Relaxed structures from a DFT study of interstitial Ni in CeO2 (Fm-3m)

They can include metastable forms and reference structures, such as a clean host or a free molecule. Learned potentials proposed many of the starting structures, and made any amorphous part.

A periodic cell (Ce39NiO78, charge +5, atomic moments summing to 1 μB), relaxed in r2SCAN:
118
Lattice="-8.1565 5.4377 8.1565 -8.1565 -8.1565 5.4377 8.1565 5.4377 8.1565" pbc="T T T"
Ce -2.607 -0.018 3.096
O -4.066 1.427 4.021
O -4.113 -4.064 4.133
O -1.284 -1.405 4.103
O -1.293 1.399 4.123
O 1.368 1.378 4.081
O -4.062 -1.343 4.225
Ce 2.67 2.654 5.368
Ce -5.458 -5.428 5.476
Ce -2.738 -2.748 5.524
Ce -5.446 0.022 5.478
Ce 0.047 0.007 5.51
Ce -2.734 2.784 5.464
O 1.342 4.027 6.715
O -6.964 -6.784 6.797
O -6.787 -4.057 6.827
O -6.793 -1.336 6.805
O -1.361 -1.342 6.811
O 1.354 1.35 6.816
O -6.797 1.368 6.817
O -4.081 1.379 6.765
O -1.373 1.374 6.81
O -6.729 4.095 6.788
O -4.056 4.103 6.796
O -1.362 4.105 6.785
O -4.087 -4.075 6.866
O -4.087 -1.352 6.918
O 4.374 4.437 7.118
Ce -5.432 2.723 8.141
Ce -8.149 -5.36 8.174
Ce -5.447 -2.703 8.198
Ce -8.15 0.01 8.152
Ce -2.728 0.024 8.167
Ce -0.07 2.694 8.161
O 6.475 4.443 9.222
O -6.837 -4.08 9.491
O -9.546 -4.03 9.498
O -9.535 -1.292 9.513
O -6.802 -1.345 9.501
O -1.337 -1.349 9.531
O -4.095 1.369 9.48
O -1.379 1.363 9.506
O -9.482 1.492 9.529
O -6.914 4.056 9.515
O -4.153 4.097 9.508
O -1.431 4.095 9.5
O 1.231 4.081 9.506
O -4.091 -4.101 9.631
O -6.776 1.348 9.558
O 1.332 1.358 9.563
O 3.964 3.908 9.631
O -4.075 -1.349 9.703
O 3.915 5.349 9.683
Ce -2.62 -2.762 10.761
Ce -8.234 -2.681 10.822
Ce -5.464 0.054 10.848
Ce -2.742 2.789 10.823
Ce -10.898 0.044 10.906
Ce 0.005 0.012 10.85
Ce -8.093 2.665 10.937
Ce -5.467 5.434 10.874
Ce -0.039 5.453 10.887
Ce 2.618 2.653 10.993
O -12.258 -1.324 12.245
O -9.547 -1.337 12.229
O -6.851 -1.336 12.171
O -4.103 1.427 12.173
O -1.321 1.434 12.177
O -4.085 4.102 12.229
O -1.364 4.117 12.229
O 1.359 4.091 12.248
O -4.11 6.785 12.217
O -1.378 6.808 12.23
O 1.36 6.816 12.236
O -1.46 -1.461 12.327
O -9.526 1.362 12.252
O -6.806 1.375 12.251
O 1.336 1.351 12.279
O -6.776 4.083 12.252
O -4.071 -1.28 12.878
Ce -16.199 -2.756 13.491
Ce -5.815 -2.754 13.485
Ce -2.667 0.356 13.529
Ce -10.901 -2.688 13.583
Ce -8.204 0.036 13.61
Ce -5.453 2.764 13.608
Ce 0.022 2.792 13.62
Ce -2.725 5.434 13.572
Ce 0.014 8.135 13.574
Ni -2.828 -2.462 13.703
O -1.238 9.434 14.837
O -6.765 -1.307 14.941
O -1.995 -1.273 14.939
O -9.532 1.363 14.948
O -4.088 6.912 14.93
O -12.302 -1.352 14.958
O -9.528 -1.346 14.955
O -4.105 1.33 14.968
O -6.818 1.398 14.971
O -1.315 1.429 14.963
O -6.787 4.101 14.964
O -4.085 4.112 14.962
O -1.363 4.092 14.956
O -1.363 6.752 14.954
Ce -10.894 -0.019 16.318
Ce -8.151 2.746 16.3
Ce -2.741 2.787 16.332
Ce -5.436 5.472 16.343
Ce -2.663 8.06 16.261
Ce -5.52 0.1 16.389
O -9.518 1.369 17.609
O -6.798 1.378 17.665
O -4.106 1.417 17.679
O -6.792 4.107 17.668
O -4.076 4.13 17.681
O -4.081 6.837 17.689
Ce -5.417 2.765 19.028
O -6.819 4.095 20.371

A periodic cell (Ce39NiO78), relaxed in r2SCAN:
118
Lattice="-8.1565 5.4377 8.1565 -8.1565 -8.1565 5.4377 8.1565 5.4377 8.1565" pbc="T T T"
O -1.477 -1.456 1.46
Ni -2.996 -2.439 2.453
Ce -2.7 0.158 2.739
O -3.982 -1.455 3.966
O -4.113 -4.141 4.141
O -1.296 -1.328 4.144
O -4.087 1.367 4.101
O -1.352 1.408 4.088
O 1.363 1.362 4.072
Ce -5.428 -5.443 5.443
Ce -5.437 0.001 5.446
Ce 0.005 -0.014 5.444
Ce 2.708 2.716 5.424
Ce -2.701 -2.737 5.468
Ce -2.717 2.739 5.457
O 4.086 4.066 6.739
O -6.792 -6.798 6.801
O -6.797 -4.069 6.804
O -4.073 -4.08 6.826
O -6.795 -1.362 6.804
O -4.083 -1.353 6.758
O -1.355 -1.365 6.838
O -6.783 1.356 6.787
O -4.079 1.357 6.805
O -1.368 1.36 6.801
O 1.359 1.355 6.8
O -6.789 4.074 6.797
O -4.077 4.066 6.801
O -1.363 4.073 6.801
O 1.357 4.062 6.796
Ce -0.018 2.713 8.145
Ce -8.138 -5.419 8.16
Ce -5.433 -2.719 8.154
Ce -8.148 -0.005 8.17
Ce -2.719 0.002 8.154
Ce -5.438 2.711 8.157
Ce -8.148 5.437 8.157
Ce -2.724 5.432 8.165
Ce 2.719 5.432 8.159
O -9.512 -4.072 9.52
O -6.794 -4.079 9.515
O -4.08 -4.079 9.506
O -9.513 -1.39 9.523
O -6.79 -1.366 9.525
O -4.075 -1.362 9.499
O -1.363 -1.363 9.53
O -9.451 1.299 9.483
O 1.362 1.332 9.509
O -6.757 1.356 9.521
O -4.061 1.355 9.516
O -1.354 1.352 9.519
O -6.839 4.084 9.51
O -4.107 4.073 9.519
O -1.393 4.073 9.515
O 1.289 4.065 9.526
O 4.015 4.142 9.456
Ce -8.152 -2.723 10.88
Ce -2.723 -2.715 10.859
Ce -10.858 -0.026 10.895
Ce -5.431 -0.006 10.877
Ce -0.02 -0.025 10.882
Ce -8.128 2.701 10.896
Ce -2.723 2.713 10.871
Ce 2.56 2.698 10.897
Ce -5.44 5.438 10.877
Ce -0.019 5.449 10.871
O -12.235 -1.399 12.24
O -9.506 -1.372 12.247
O -6.793 -1.367 12.235
O -4.067 -1.361 12.226
O -1.362 -1.362 12.238
O -6.785 1.346 12.247
O 1.303 1.349 12.245
O -9.511 1.353 12.245
O -4.081 1.358 12.235
O -1.38 1.356 12.237
O -6.757 4.074 12.242
O -4.062 4.075 12.232
O -1.355 4.072 12.235
O -4.078 6.792 12.24
O -1.358 6.793 12.218
O 1.36 6.799 12.234
O 1.36 4.088 12.26
Ce -8.15 -0.008 13.6
Ce -2.723 0.016 13.582
Ce -5.431 2.72 13.601
Ce -0.019 2.719 13.616
Ce -2.719 5.416 13.575
Ce 0.022 8.15 13.579
O -1.335 -1.359 14.946
O -1.349 6.787 14.901
O -12.228 -1.365 14.961
O -9.518 -1.367 14.955
O -6.797 -1.359 14.964
O -4.07 -1.294 14.961
O -9.503 1.348 14.967
O -6.791 1.362 14.963
O -4.075 1.382 14.954
O -1.359 1.36 14.959
O -6.785 4.077 14.969
O -4.078 4.08 14.953
O -1.366 4.071 14.954
O -4.087 6.773 14.957
O -1.333 9.523 14.957
Ce -2.699 8.135 16.16
Ce -10.876 -0.001 16.318
Ce -5.447 0.019 16.309
Ce -8.154 2.718 16.317
Ce -2.718 2.722 16.319
Ce -5.441 5.428 16.313
O -9.513 1.356 17.681
O -6.794 1.357 17.674
O -4.078 1.377 17.679
O -6.802 4.067 17.68
O -4.087 4.117 17.668
O -3.981 6.915 17.772
Ce -5.44 2.723 19.041
O -6.806 4.063 20.395

A periodic cell (Ce39NiO78), relaxed in r2SCAN:
118
Lattice="-8.1565 5.4377 8.1565 -8.1565 -8.1565 5.4377 8.1565 5.4377 8.1565" pbc="T T T"
O -1.362 -1.367 1.361
Ce -2.728 -0.012 2.722
O -4.074 -4.076 4.08
O -4.076 -1.365 4.077
O -1.36 -1.354 4.082
O 1.372 1.316 4.084
O -4.078 1.359 4.083
O -1.365 1.362 4.095
Ce -5.431 -5.434 5.442
Ce -2.72 -2.72 5.437
Ce -5.433 0 5.45
Ce -2.717 2.719 5.444
Ce 2.725 2.73 5.438
Ce -0.002 -0.015 5.454
O -6.775 -6.803 6.791
O -4.105 -4.084 6.794
O -4.047 -1.357 6.8
O -1.35 -1.362 6.799
O -6.742 -1.323 6.777
O -6.79 1.388 6.801
O -4.068 1.37 6.797
O -1.359 1.359 6.793
O 1.351 1.363 6.799
O -6.803 4.085 6.802
O -4.082 4.083 6.806
O -1.368 4.075 6.771
O 1.364 4.084 6.819
O 4.081 4.085 6.801
O -6.869 -4.016 6.857
Ni -8.534 -2.916 7.96
Ce -8.13 -5.572 8.165
Ce -5.413 -2.71 8.167
Ce -8.139 0.037 8.176
Ce -2.715 0.003 8.155
Ce -5.432 2.722 8.158
Ce -0.001 2.724 8.153
Ce 2.724 5.441 8.161
O -9.425 -3.998 9.423
O -6.745 -4.101 9.549
O -4.048 -4.078 9.518
O -6.793 -1.358 9.521
O -4.072 -1.354 9.525
O -1.366 -1.362 9.515
O -9.51 1.39 9.518
O -6.785 1.372 9.528
O -4.072 1.363 9.514
O -1.359 1.359 9.497
O 1.357 1.364 9.511
O -6.794 4.082 9.518
O -4.075 4.078 9.519
O -1.358 4.081 9.504
O 1.361 4.08 9.51
O 4.081 4.078 9.516
O -9.548 -1.304 9.576
Ce -8.141 -2.7 10.915
Ce -2.716 -2.719 10.881
Ce -10.866 0.003 10.88
Ce -5.431 0.001 10.882
Ce -0.006 -0.014 10.86
Ce -8.159 2.724 10.877
Ce -2.725 2.712 10.861
Ce 2.737 2.719 10.858
Ce -5.417 5.422 10.88
Ce 0 5.449 10.859
O -4.073 -1.36 12.241
O -1.353 -1.37 12.234
O 1.381 1.349 12.226
O -9.509 1.367 12.244
O -6.799 1.359 12.241
O -4.078 1.366 12.234
O -1.35 1.361 12.18
O -6.798 4.066 12.237
O -4.076 4.075 12.231
O -1.364 4.091 12.231
O 1.369 4.08 12.195
O -4.066 6.787 12.24
O -1.359 6.799 12.238
O 1.351 6.795 12.237
O -12.247 -1.359 12.252
O -9.515 -1.356 12.275
O -6.788 -1.349 12.251
Ce 0.028 2.723 13.459
Ce -10.879 -2.712 13.593
Ce -8.162 0.007 13.602
Ce -2.714 0 13.6
Ce -5.46 2.713 13.579
Ce -2.715 5.442 13.594
Ce -0.003 8.152 13.592
O -1.391 1.303 14.902
O -4.087 4.103 14.945
O -12.228 -1.361 14.958
O -9.517 -1.358 14.968
O -6.8 -1.359 14.96
O -4.081 -1.362 14.969
O -1.35 -1.411 14.961
O -9.537 1.359 14.959
O -6.828 1.357 14.96
O -4.142 1.364 14.963
O -1.266 3.979 15.034
O -6.798 4.079 14.957
O -4.08 6.805 14.952
O -1.366 6.764 14.95
O -1.358 9.498 14.955
Ce -10.876 -0.003 16.32
Ce -5.459 -0.018 16.32
Ce -8.164 2.713 16.318
Ce -2.903 2.738 16.336
Ce -5.463 5.463 16.311
Ce -2.718 8.154 16.312
Ce -0.006 10.858 16.309
O -4.089 1.35 17.7
O -9.507 1.357 17.677
O -6.798 1.357 17.679
O -6.822 4.078 17.675
O -4.143 4.088 17.684
O -4.082 6.804 17.662
Ce -5.464 2.723 19.061
O -6.801 4.078 20.394

A periodic cell (Ce20NiO40), relaxed in r2SCAN with forces of up to 0.28 eV/Å left:
61
Lattice="-2.7188 5.4377 8.1565 8.1565 5.4377 2.7188 -8.1565 5.4377 -2.7188" pbc="T T T"
O -6.802 6.822 -1.38
Ce -2.717 2.734 -0.04
Ce -5.44 5.452 -0.02
Ce -2.72 8.182 -0.032
O -4.082 4.104 1.324
O -1.363 4.097 1.318
O 1.351 4.109 1.313
O -4.075 6.825 1.329
O -1.357 6.81 1.3
O 1.356 6.817 1.31
O -6.777 6.854 1.314
O -4.074 9.538 1.332
O -1.353 9.534 1.303
O 1.366 9.546 1.338
Ce -0.008 8.152 2.6
Ce -0.006 2.778 2.663
Ce -2.709 5.475 2.679
Ce 2.72 5.474 2.698
Ce -5.422 8.222 2.672
Ce -2.699 10.886 2.681
O -1.363 4.127 4.046
O 1.36 4.108 4.036
O -4.093 6.819 4.026
O -1.359 6.829 4.041
O 1.364 6.794 4.04
O 4.101 6.822 4.047
O 6.81 6.832 4.04
O -4.094 9.538 4.041
O -1.365 9.534 4.037
O -1.368 12.329 4.035
O -9.521 9.546 4.054
O 1.311 9.457 4.101
O -6.801 9.566 4.051
O -4.063 12.256 4.056
Ce 0.003 5.457 5.408
Ce -2.809 8.148 5.393
Ce 2.793 8.154 5.418
Ni -0.016 8.757 5.395
Ce -5.443 10.91 5.402
Ce 0.004 11.183 5.406
Ce -2.751 13.656 5.419
O -1.322 9.468 6.715
O -4.098 6.815 6.763
O -1.367 6.801 6.759
O 1.365 6.833 6.768
O -6.795 9.544 6.773
O -4.08 9.539 6.756
O 1.357 9.545 6.783
O 4.091 9.546 6.765
O -6.797 12.245 6.787
O -4.089 12.262 6.76
O -1.379 12.3 6.776
O 1.359 12.333 6.779
Ce -2.721 5.475 8.116
Ce -2.727 10.885 8.101
Ce 2.696 10.895 8.129
Ce 0.004 8.145 8.199
Ce 0.006 13.659 8.156
O 1.349 9.533 9.504
O 4.068 9.541 9.477
O 1.339 12.269 9.494

A periodic cell (Ce39NiO78), relaxed in r2SCAN with forces of up to 0.13 eV/Å left:
118
Lattice="-8.1565 5.4377 8.1565 -8.1565 -8.1565 5.4377 8.1565 5.4377 8.1565" pbc="T T T"
O -1.368 -1.295 1.353
Ce -2.747 0.03 2.72
O -4.074 -4.082 4.087
O -4.083 -1.358 4.081
O -1.374 -1.321 4.099
O -4.08 1.361 4.082
O -1.359 1.371 4.084
O 1.367 1.378 4.084
Ce -5.441 -5.434 5.448
Ce -2.721 -2.727 5.444
Ce -5.43 -0.007 5.438
Ce -2.715 2.72 5.442
Ce 2.724 2.721 5.445
Ce 0.002 0.033 5.468
O -6.791 -6.784 6.798
O -6.794 -4.079 6.797
O -4.079 -4.082 6.806
O -6.792 -1.371 6.78
O -4.075 -1.366 6.8
O -1.358 -1.358 6.805
O -4.072 1.349 6.798
O -6.789 1.353 6.808
O -1.355 1.358 6.806
O 1.356 1.364 6.805
O -6.796 4.075 6.797
O -4.077 4.066 6.8
O -1.36 4.059 6.804
O 1.365 4.072 6.805
O 4.083 4.067 6.802
Ce -8.161 -0.036 8.08
Ce -8.152 -5.432 8.163
Ce -5.442 -2.726 8.168
Ce -2.711 -0.007 8.156
Ce -5.43 2.707 8.159
Ce 0.001 2.721 8.169
Ce -2.71 5.431 8.156
Ce 2.724 5.425 8.162
O -9.517 -4.078 9.517
O -6.793 -4.088 9.524
O -4.071 -4.083 9.523
O -9.521 -1.364 9.515
O -6.791 -1.392 9.518
O -4.054 -1.375 9.52
O -1.352 -1.365 9.518
O -9.515 1.343 9.52
O -4.08 1.354 9.516
O -1.362 1.358 9.52
O 1.353 1.357 9.517
O -6.774 4.117 9.503
O -4.067 4.08 9.517
O -1.352 4.074 9.521
O 1.36 4.071 9.523
O 4.074 4.077 9.524
O -6.841 1.278 9.568
Ce -8.155 -2.733 10.879
Ce -2.703 -2.738 10.882
Ce -10.958 -0.037 10.874
Ce -5.354 -0.034 10.89
Ce 0.002 0.002 10.867
Ni -8.163 0.577 10.874
Ce -2.716 2.722 10.875
Ce 2.72 2.72 10.875
Ce -8.153 2.999 10.879
Ce 0.002 5.427 10.894
Ce -5.403 5.47 10.875
O -12.257 -1.376 12.241
O -9.517 -1.397 12.241
O -6.788 -1.368 12.246
O -4.054 -1.38 12.247
O -1.352 -1.356 12.232
O -9.47 1.275 12.195
O -6.792 1.345 12.242
O -4.055 1.352 12.242
O -1.348 1.358 12.233
O 1.365 1.356 12.235
O -6.783 4.144 12.248
O -4.072 4.08 12.226
O -1.356 4.071 12.233
O 1.361 4.071 12.232
O -4.072 6.802 12.235
O -1.358 6.793 12.239
O 1.361 6.793 12.25
Ce 0.002 -2.689 13.567
Ce -2.708 0.005 13.605
Ce -5.439 2.707 13.592
Ce 0.003 2.703 13.586
Ce -2.728 5.429 13.589
Ce 0.001 8.151 13.598
Ce -8.145 -0.035 13.678
O -1.364 4.063 14.936
O -4.084 6.784 14.95
O -1.361 6.783 14.939
O -1.349 9.512 14.95
O -12.225 -1.352 14.956
O -9.512 -1.37 14.979
O -6.787 -1.376 14.98
O -4.079 -1.355 14.961
O -1.358 -1.335 14.954
O -9.517 1.357 14.954
O -6.792 1.352 14.979
O -4.072 1.353 14.963
O -1.355 1.363 14.955
O -6.804 4.08 14.958
O -4.081 4.07 14.953
Ce -10.872 0.001 16.322
Ce -5.434 0.001 16.327
Ce -8.155 2.725 16.317
Ce -2.719 2.71 16.314
Ce -5.445 5.429 16.305
Ce -2.715 8.138 16.319
O -9.511 1.354 17.672
O -6.798 1.354 17.681
O -4.08 1.353 17.682
O -6.802 4.073 17.674
O -4.096 4.059 17.668
O -4.099 6.782 17.674
Ce -5.45 2.702 19.036
O -6.801 4.082 20.389

A periodic cell (Ce20NiO40, charge +1, atomic moments summing to 1 μB), relaxed in r2SCAN with forces of up to 0.12 eV/Å left:
61
Lattice="-2.7188 5.4377 8.1565 8.1565 5.4377 2.7188 -8.1565 5.4377 -2.7188" pbc="T T T"
O -6.789 6.782 -1.369
O -4.106 6.796 -1.362
O -4.103 4.079 -1.328
Ce -2.722 2.718 -0.019
Ce -5.439 5.456 -0.008
Ce -2.722 8.157 -0.019
O 1.365 4.075 1.309
O -1.389 6.8 1.342
O -4.026 9.528 1.338
O -1.338 9.515 1.324
O 1.345 9.53 1.33
O -4.081 4.104 1.352
O -1.381 4.09 1.359
O -4.109 6.803 1.353
O 1.348 6.798 1.371
O -6.954 6.975 1.417
Ce 0.003 2.72 2.582
Ce -2.73 5.439 2.688
Ce 2.727 5.443 2.711
Ni -8.159 8.155 2.699
Ce -5.35 8.23 2.706
Ce -0.02 8.152 2.686
Ce -2.707 10.88 2.692
O 1.45 4.188 4.047
O 4.083 6.826 4.048
O 6.816 6.795 4.008
O -9.364 9.336 3.981
O 1.358 9.584 4.04
O -1.441 12.129 4.038
O -4.132 12.235 4.044
O -1.188 3.893 4.15
O -1.385 6.721 4.052
O -4.126 6.788 4.063
O 1.359 6.88 4.068
O -1.356 9.427 4.055
O -4.031 9.514 4.074
O -6.722 9.619 4.079
Ce 0.059 5.535 5.42
Ce -2.735 8.12 5.434
Ce 2.727 8.192 5.403
Ce -0.064 10.777 5.416
Ce -5.457 10.87 5.425
Ce -2.813 13.519 5.412
O 1.181 12.418 6.688
O -1.364 6.726 6.797
O -4.081 6.769 6.766
O 1.35 6.884 6.782
O -1.365 9.431 6.768
O -4.089 9.486 6.789
O 4.12 9.522 6.774
O 1.378 9.59 6.784
O -1.456 12.123 6.789
O -4.137 12.221 6.78
Ce -2.734 10.869 8.127
Ce 2.722 10.871 8.148
Ce 0.015 8.16 8.15
Ce -0.01 13.592 8.255
O 1.383 9.512 9.495
O 4.103 9.509 9.483
O 1.375 12.222 9.477
Ce 5.433 10.854 10.846

A periodic cell (Ce39NiO78, charge +3, atomic moments summing to 1 μB), relaxed in r2SCAN with forces of up to 0.11 eV/Å left:
118
Lattice="-8.1565 5.4377 8.1565 -8.1565 -8.1565 5.4377 8.1565 5.4377 8.1565" pbc="T T T"
O -1.332 -1.319 1.381
Ce -2.705 0.054 2.747
O -4.11 -4.056 4.121
O -4.059 -1.354 4.069
O -1.342 -1.328 4.079
O -4.057 1.354 4.079
O -1.343 1.413 4.091
O 1.382 1.351 4.103
Ce -8.127 -8.119 5.442
Ce -2.709 -2.69 5.442
Ce -5.388 0.007 5.408
Ce 0.016 0.013 5.444
Ce 2.725 2.728 5.434
Ce -5.46 -5.434 5.489
Ce -2.712 2.727 5.461
O -6.795 -6.795 6.83
O -6.807 -4.079 6.83
O -4.081 -4.072 6.811
O -6.691 -1.355 6.776
O -4.016 -1.355 6.788
O -1.298 -1.352 6.792
O -6.748 1.377 6.759
O -4.05 1.373 6.795
O -1.328 1.357 6.799
O 1.419 1.361 6.818
O -6.799 4.073 6.802
O -4.067 4.081 6.82
O -1.343 4.069 6.807
O 1.361 4.084 6.798
O 4.054 4.125 6.774
Ce -8.002 -0.013 8.044
Ce -2.718 0.008 8.147
Ce -8.15 -5.436 8.164
Ce -5.418 -2.734 8.151
Ce -5.427 2.733 8.163
Ce -0.014 2.725 8.168
Ce -2.721 5.423 8.182
O -9.854 -1.014 9.182
O -9.737 1.376 9.286
O -4.071 -4.085 9.514
O -9.482 -3.953 9.54
O -6.9 -1.39 9.503
O -4.134 -1.357 9.508
O -1.417 -1.358 9.508
O -6.86 1.363 9.497
O -4.112 1.357 9.507
O -1.39 1.361 9.523
O -6.788 4.081 9.526
O -1.358 4.075 9.488
O 1.368 4.085 9.506
O 4.075 4.132 9.527
O -6.762 -4.111 9.556
O 1.313 1.375 9.556
O -4.077 4.08 9.56
Ce -2.726 -2.684 10.84
Ce 0.03 5.439 10.832
Ce -8.1 -2.77 10.933
Ce -5.452 -0.003 10.86
Ce -0.048 -0.001 10.905
Ce -2.731 2.698 10.863
Ce 2.699 2.735 10.902
Ce -8.159 2.752 10.866
Ce -5.435 5.44 10.897
Ce -10.985 -0.009 11.029
O -9.525 -1.377 12.13
O -1.342 4.081 12.142
O -6.803 -1.358 12.233
O -4.089 -1.343 12.225
O -1.376 -1.349 12.239
O -4.123 1.345 12.213
O -9.533 1.376 12.17
O -6.823 1.369 12.21
O -1.392 1.361 12.242
O -6.816 4.058 12.221
O 1.387 4.082 12.209
O -1.324 6.813 12.175
O 1.38 6.807 12.213
O -12.252 -1.35 12.347
O 1.347 1.36 12.251
O -4.08 4.055 12.338
O -4.061 6.795 12.309
Ce -2.609 5.421 13.441
Ce -5.503 2.664 13.533
Ce -5.451 -2.672 13.6
Ce -8.176 0.002 13.574
Ce -2.727 0.004 13.586
Ce 0.018 2.705 13.575
Ce 0.026 8.164 13.558
O -1.218 3.996 14.819
O -9.517 -1.353 14.893
O -6.8 -1.349 14.933
O -6.827 1.344 14.921
O -9.527 1.363 14.922
O -4.113 1.491 14.93
O -1.314 6.67 14.903
O -1.345 9.541 14.928
O -12.238 -1.363 15.026
O -1.353 -1.36 14.956
O -4.08 -1.295 14.958
O -1.384 1.304 14.978
O -6.691 4.058 14.954
O -3.853 6.811 15.176
O -3.742 4.424 15.294
Ce -10.876 0.016 16.297
Ce -5.448 0.01 16.314
Ce -2.721 2.622 16.317
Ce -8.175 2.705 16.303
Ni -2.719 5.703 16.314
Ce -2.718 8.439 16.307
Ce -5.592 5.422 16.425
O -4.061 1.304 17.667
O -9.509 1.364 17.653
O -6.801 1.354 17.662
O -6.904 4.078 17.692
O -4.119 6.674 17.712
O -4.223 3.998 17.822
Ce -5.459 2.705 19.063
O -6.811 4.089 20.418

A periodic cell (Ce39NiO78, charge +3, atomic moments summing to 0.9 μB), relaxed in r2SCAN:
118
Lattice="-8.1565 5.4377 8.1565 -8.1565 -8.1565 5.4377 8.1565 5.4377 8.1565" pbc="T T T"
O -1.368 -1.395 1.359
Ce -2.782 -0.083 2.725
O -4.078 -4.114 4.074
O -4.099 -1.39 4.084
O -1.372 -1.396 4.093
O -4.083 1.342 4.088
O -1.386 1.268 4.111
O 1.382 1.29 4.111
Ce -5.403 -5.477 5.408
Ce -2.716 -2.741 5.433
Ce -5.447 0.002 5.438
Ce -0.001 -0.082 5.51
Ce -2.754 2.686 5.471
Ce 2.748 2.707 5.47
O -1.371 4.082 6.729
O -6.772 -6.881 6.782
O -4.138 -4.078 6.786
O -6.802 -1.394 6.795
O -1.354 -1.375 6.82
O -4.055 -1.342 6.805
O -6.793 1.335 6.791
O -4.068 1.365 6.788
O -1.362 1.357 6.808
O 1.359 1.359 6.813
O -6.799 4.055 6.788
O -4.078 4.058 6.796
O 1.376 4.081 6.761
O 4.081 4.068 6.803
O -6.943 -4.037 6.939
Ce -8.157 -5.95 8.166
Ni -8.158 -3.472 8.152
Ce -5.317 -2.638 8.178
Ce -8.155 0.019 8.153
Ce -2.693 0.011 8.174
Ce -5.443 2.7 8.158
Ce 0 2.718 8.154
Ce -2.717 5.428 8.151
Ce 2.728 5.433 8.166
O -9.372 -4.044 9.366
O -6.875 -3.941 9.435
O -4.105 -4.077 9.531
O -9.508 -1.4 9.501
O -1.345 -1.365 9.536
O -6.773 -1.313 9.532
O -4.042 -1.349 9.53
O -9.519 1.329 9.514
O -6.798 1.366 9.515
O -4.074 1.358 9.511
O -1.351 1.354 9.531
O 1.352 1.355 9.541
O -6.789 4.051 9.513
O -4.067 4.064 9.516
O -1.357 4.073 9.467
O 1.359 4.072 9.487
O 4.067 4.062 9.525
Ce 0.001 5.456 10.838
Ce -2.705 -2.726 10.887
Ce -10.871 0.005 10.874
Ce -5.438 0.017 10.879
Ce 0.003 -0.02 10.887
Ce -8.159 2.703 10.878
Ce -2.716 2.702 10.856
Ce 2.712 2.697 10.868
Ce -5.375 5.359 10.878
Ce -8.134 -2.639 10.99
O -12.238 -1.369 12.239
O -1.359 -1.368 12.247
O -9.521 1.349 12.239
O -4.077 1.34 12.233
O -6.798 1.355 12.239
O -6.794 4.052 12.247
O -4.068 4.057 12.228
O -1.364 4.089 12.184
O 1.352 4.089 12.201
O -4.08 6.794 12.237
O -1.362 6.798 12.224
O 1.362 6.794 12.23
O -4.063 -1.358 12.252
O -9.512 -1.347 12.25
O -6.789 -1.348 12.268
O -1.371 1.355 12.262
O 1.372 1.355 12.295
Ce -0.023 2.799 13.468
Ce -8.158 0.02 13.62
Ce -2.746 -0.02 13.568
Ce -5.451 2.703 13.586
Ce -2.717 5.457 13.588
Ce 0.001 8.135 13.575
O -12.231 -1.371 14.944
O -1.381 -1.434 14.939
O -4.052 1.358 14.937
O -4.115 4.097 14.949
O -1.381 4.127 14.921
O -4.092 6.813 14.944
O -1.362 6.811 14.95
O -1.354 9.506 14.946
O -9.52 -1.36 14.954
O -6.79 -1.358 14.961
O -4.074 -1.369 14.956
O -9.538 1.353 14.962
O -6.793 1.354 14.963
O -1.285 1.501 15.027
O -6.809 4.065 14.974
Ce -10.879 -0.01 16.314
Ce -5.434 -0.013 16.315
Ce -8.156 2.702 16.339
Ce -2.84 2.799 16.287
Ce -5.462 5.451 16.329
Ce -2.717 8.138 16.314
Ce 0.002 10.792 16.257
O -6.773 1.349 17.673
O -9.522 1.35 17.675
O -4.021 1.36 17.682
O -6.801 4.071 17.691
O -4.098 4.089 17.672
O -4.083 6.793 17.672
Ce -5.44 2.705 19.035
O -6.785 4.061 20.399

A periodic cell (Ce20NiO40, charge +5, atomic moments summing to 0.9 μB), relaxed in r2SCAN with forces of up to 0.20 eV/Å left:
61
Lattice="-2.7188 5.4377 8.1565 8.1565 5.4377 2.7188 -8.1565 5.4377 -2.7188" pbc="T T T"
O -4.172 4.073 -1.373
O -6.82 6.812 -1.429
O -4.11 6.755 -1.268
Ce -2.682 8.1 -0.186
Ce -5.563 5.381 -0.082
Ce -2.787 2.789 -0.039
O -1.233 6.653 1.233
O -4.179 4.304 1.347
O -6.743 6.744 1.327
O 1.26 9.512 1.337
O -1.419 4.006 1.361
O 4.058 4.05 1.414
O 1.361 4.099 1.35
O 1.44 6.772 1.388
O 4.077 6.785 1.361
O -1.476 9.191 1.461
O -3.842 9.689 1.596
O -3.703 7.288 1.737
Ce 0.038 2.796 2.676
Ce -2.746 5.373 2.72
Ce 2.73 5.456 2.706
Ce 0.144 8.063 2.674
Ni -2.746 8.628 2.718
Ce -2.749 11.364 2.72
Ce -5.631 8.065 2.767
O -1.785 7.287 3.697
O -1.644 9.689 3.833
O -4.013 9.208 3.973
O 1.439 4.045 4.075
O -1.313 4.304 4.09
O 1.252 6.743 4.109
O 6.81 6.794 4.063
O 3.979 6.993 4.054
O -9.476 9.512 4.091
O -6.754 9.512 4.099
O 1.228 9.483 4.08
O -4.148 12.236 4.094
O -1.315 12.429 4.103
O -4.259 6.653 4.202
Ce -0.066 10.894 5.449
Ce 0.072 5.382 5.516
Ce 2.624 8.233 5.48
Ce -5.506 10.908 5.466
Ce -2.705 13.665 5.474
Ce -2.819 8.099 5.614
O -1.385 6.756 6.7
O -4.168 9.543 6.74
O -1.399 9.489 6.739
O -4.116 12.256 6.711
O 4.082 9.443 6.794
O 1.301 9.537 6.803
O -1.415 12.225 6.794
O 1.223 12.211 6.766
O -4.098 6.817 6.882
O 1.325 6.81 6.865
Ce -2.706 5.472 8.126
Ce -2.736 10.865 8.127
Ce -0.029 8.175 8.153
Ce 2.68 10.867 8.182
Ce -0.026 13.561 8.156
O 4.112 9.542 9.57
